First-principles data

| Compound | Symmetry | Case | observed | Theory | Remark | Result |
|---|---|---|---|---|---|---|
| Mg2ZrO4 | C2/m | - | - | rigid-ion Morse (force field) | without LO-TO splitting | maximum zone-center phonon frequency (no LO-TO splitting) 808 1/cm |
| NbPt9Ga2 | P4/mmm | Cd replacing Ga, substitution level 1/4 | - | PET-OMAD-S (machine-learned potential) | - | substitution energy 0.90 eV |
| Ti2CoIn | C2/m | (100) surface, 6.2 Å film | - | PET-OMat-S (machine-learned potential) | - | surface energy σ 1.51 J/m² |
| CaPdPtGe2 | I-4m2 | neutral vacant Pt site, 25-atom host supercell | - | PBEsol+DMFT | - | largest local d moment surviving at long times in the paramagnet 0.021 μ_B; largest instantaneous d-shell moment m_inst 0.712 μ_B |
| YGe3(110) surface | Cmcm | 7.8 Å slab | - | DFT-PBEsol | - | density of states within about 0.2 eV of the Fermi energy 0.555 states/eV per atom |
| CaPtSi | P2_13 | - | - | r²SCAN+D3(BJ)+SOC | - | volume 20.9 A^3/atom |
| monoclinic Gd2O3 | C2/m | Sc substituting for Gd (site 1 of 3), 8.33% Sc | Gd2O3 (C2/m): optical gap = 5.1 eV (roughly, at an unstated temperature, by electron energy-loss spectroscopy, on a thinned polycrystal) | DD-RSH-CAM | - | calculated maximum bandgap in the neighbourhood of the Fermi energy 6.170 eV; calculated highest occupied to lowest unoccupied eigenvalue gap 6.170 eV; total magnetic moment per cell 77 μ_B; largest atomic spin magnetic moment 6.986 μ_B |
| TiTa5Al2C4 | P3m1 | Mg substituting for Ti, 1 in 4 | - | DFT-PBEsol | - | substitution energy 2.47 eV |
| In4Ga4Te7I | Cm | close pair | - | DFT-HSE06 | - | calculated highest occupied to lowest unoccupied eigenvalue gap 0.000 eV |
| Ta4W2Mo3 | P-3m1 | Cr replacing Mo (8-fold site), substitution level 1/12 | - | DFT-HSE06 | - | density of states within about 0.4 eV of the Fermi energy 0.533 states/eV per atom |
| ScPd6Sb | P4/mmm | As replacing Sb, substitution level 1/4 | - | DFT-HSE06 | - | substitution energy 1.12 eV |
| Pd5In | R32 | Ag replacing Pd (next to 2 In and 10 Pd), substitution level 1/20 | - | DFT-r2SCAN | - | substitution energy 0.12 eV |
| Pt4CuAl7 | R3m | neutral O interstitial, 48-atom cell | - | DFT-r2SCAN | - | maximum host-atom displacement 0.518 Å |
| TaNbZn6 | Pmm2 | - | - | DFT-r2SCAN | - | volume 15.5 A^3/atom |
| perovskite barium stannate | - | Si replacing Sn, substitution level 1/8 | - | DFT-r2SCAN | - | lattice parameter a 4.090 Å; mean distance between the dopant and its 6 nearest neighbours 1.885 Å; relative change in volume per atom -2.956 % |
| TaNbMo2Se8 | Cm | - | - | r²SCAN+D3(BJ) | - | volume 21.2 A^3/atom |
| Y3Pd2Cu | P-3m1 | Fe substituting for Pd (site 3 of 3), 1 in 12 | - | MACE-MPA-0 (machine-learned potential) | - | substitution energy 2.05 eV |
| HfOsP | P31m | neutral vacant Os site, 27-atom host supercell | - | MS-B86bl | - | density of states within about 0.4 eV of the Fermi energy 0.406 states/eV per atom |
| CrFe3Ir4 | I4/mmm | - | - | r²SCAN+SOC | doubtful | density of states within about 0.2 eV of the Fermi energy 0.873 states/eV per atom; largest atomic spin magnetic moment 2.906 μ_B; maximum absolute m_orb over all atomic sites 0.081 μ_B |
| Nb4ZnAlC2 | P-6m2 | Zr substituting for Nb (site 1 of 2), 1 in 16 | - | DFT-HSE06 | - | substitution energy -0.33 eV |
| SrNiAs2 | C2/c | Ge substituting for As (4-fold site), 1 in 16 | - | HISS | - | density of states within about 0.4 eV of the Fermi energy 0.292 states/eV per atom |
| CuSO4 (copper sulfate) | - | neutral vacant O site (2-fold site) in a sheet, 24-atom host supercell | - | DFT-HSE06 | doubtful | electron affinity χ 5.96 eV |
| Mg2PdAu8(110) surface | C2/m | 7.8 Å slab | - | DFT-PBEsol | - | density of states within about 0.2 eV of the Fermi energy 0.319 states/eV per atom |
| Ca3Ag4Al7 | P-1 | neutral Ag antisite on the Al site (6-fold site), relative to the pure elements, supercell of 28 atoms | - | SevenNet-l3i5 (machine-learned potential) | - | defect formation energy 0.13 eV |